* Tl-2212 (Ba₂CaCu₂Tl₂O₈), under 16 GPa pressure: DFT (PBEsol) average volume per atom 12.8 Å^3/atom [experiment: Ba2CaCu2Tl2O8 (I4/mmm) at ambient pressure: volume 14.52 Å³/atom (diffraction)]
* tetragonal Co3 Ir1 Mo1 Ni3 [P4̄m2]: MACE-MPA-0 (machine-learned potential) minimum optical phonon frequency ω_min at the Γ point (imaginary modes negative) 107.1 cm⁻¹
* monoclinic Mn2 S4 Ta1 [C2/m]: TM total magnetic moment per atom 0.74 μB/atom
* cubic C4 Ta3 V1 [Pm3̄m]: TM theoretical energy gap 0.00 eV
* orthorhombic antiperovskite Ca₃SiO [Pnma], -1.5% uniaxial strain parallel to [100]: hybrid DFT (HSE06) theoretical energy gap 0.61 eV [experiment: unstrained Ca3SiO (Pnma): band gap 0.87 eV (powder, diffuse reflectance)]
* trigonal Ni1 Rh1 Ru4 [P3m1], under 5 GPa pressure: BEEF-vdW average volume per atom 13.3 Å^3/atom
* tetragonal Cd1 Co1 Ga2 Sr1 [P4/mmm]: MACE-MPA-0 (machine-learned potential) (remark: without LO-TO splitting) highest Γ-point phonon frequency 292 cm⁻¹
* tetragonal Al2 Hg1 Te4 [P4̄2m]: hybrid DFT (HSE06) elastic stiffness constant C33 44.65 GPa, elastic stiffness constant C44 20.98 GPa, polycrystalline Poisson's ratio ν (Hill average) 0.272, polycrystalline longitudinal elastic wave velocity vl 3.194 km s⁻¹, S-wave velocity of the polycrystalline material 1.789 km s⁻¹, Debye temperature derived from elastic moduli 185.4 K
* monoclinic Al1 In5 Sb6 [Pm]: BEEF-vdW E_f -0.11 eV atom⁻¹
* trigonal Ag1 Ba1 Cr1 Na1 O8 V2 [P3m1]: PET-OMat-S (machine-learned potential) (remark: without LO-TO splitting) highest Γ-point phonon frequency 870 cm⁻¹
* CsGeBiCl6 [P312], on the lattice of CsGeBiBr6: HISS theoretical energy gap 4.26 eV
* rhombohedral O6 Si2 Sr1 Zn1 [R3̄], using the SrZnC₂O₆ cell parameters: DFT (PBEsol) hole conductivity effective mass (directional harmonic mean) 1.836 m_e
* rhombohedral O2 Sr1 Zn1 [R3̄m], (101̄0)-plane biaxial strain: -1%: DSH theoretical energy gap 5.30 eV [experiment: O2 Sr1 Zn1 (Pnma): band gap 3.95 eV (nanostructure, optical absorption edge)]
* rhombohedral Fr4 Mg1 P2 [R3̄m]: DFT (r2SCAN) bulk modulus B0 12 GPa
* Ca2LaYGa4Si4 [C2/m], on the lattice of Ca2LaYAl4Si4: hybrid DFT (HSE06) D(E) averaged from about 0.4 eV below to about 0.4 eV above EF 0.310 states/eV per atom
* monoclinic Au6 Pd1 V1 [C2/m]: DFT (PBEsol) D(E) averaged from about 0.2 eV below to about 0.2 eV above EF 0.763 states/eV per atom, spin polarisation in the vicinity of the Fermi level 42.41 %, maximum site-projected spin moment 1.946 μ_B
* orthorhombic Cu1 Si1 [Immm]: PBEsol+D3(BJ) average volume per atom 13.3 Å^3/atom
* tetragonal C4 N1 Zr8 [P4̄m2]: DFT (PBEsol) D(E) averaged from about 0.4 eV below to about 0.4 eV above EF 0.503 states/eV per atom
* tetragonal Ga2 Ir1 Ni3 Re2 [P4̄m2]: DFT (LDA) (remark: without LO-TO splitting) highest Γ-point phonon frequency 258 cm⁻¹
* tetragonal Cu2 Ge2 U1 [I4/mmm]: hybrid DFT (HSE06) (remark: doubtful: it includes the strain energy of another functional's geometry) E_f -0.47 eV atom⁻¹
* 1T-NbS2 [P-3m1], +1% uniaxial strain along [11-20]: r2SCAN+D3(BJ) average volume per atom 19.3 Å^3/atom
* monoclinic As4 Ta3 W1 [Pm]: DFT (LDA) (remark: doubtful: it includes the strain energy of another functional's geometry) E − E(Cc ordering) -0.778 meV per atom
* orthorhombic F2 O1 [Pnma]: rev-vdW-DF2 (remark: doubtful: the pseudopotential, basis or grid may have caused an error) electron effective mass 2.27 m_e
* monoclinic O4 Si1 Ti1 [P2₁]: hybrid DFT (HSE06) mass density 2.137 g/cm^3, nearest-neighbor distance averaged over all atoms 1.688 angstrom, length of lattice vector a 5.309 angstrom, length of lattice vector b 5.409 angstrom, cell length c 15.15 angstrom, lattice angle β of the conventional cell 89.94 deg